HfNbN2 (P-6m2, no. 187) was studied in SCAN, where its density of states within about 0.2 eV of the Fermi level equals 0.327 states/eV per atom and its mean Fermi velocity equals 4.784 10⁵ m/s.

Within AM05, L12 Ni3Fe is found to have a density of states within about 0.2 eV of the Fermi level of 0.760 states/eV per atom, a spin polarisation near the Fermi level of -57.42 % and a largest spin moment on one atom of 2.793 μB. Experiment gives it an ordered moment of 2.75 μB (for Fe, neutron diffraction).

Within optB86b-vdW, W2IrAg (Pmm2, no. 25) (P = 3 GPa) is found to have a density of states within about 0.2 eV of the Fermi level of 0.652 states/eV per atom and a mean Fermi velocity of 3.978 10⁵ m/s.

Pd2GeSi (P21/m, no. 11) was studied in r2SCAN meta-GGA, where its density of states within about 0.2 eV of the Fermi level equals 0.271 states/eV per atom.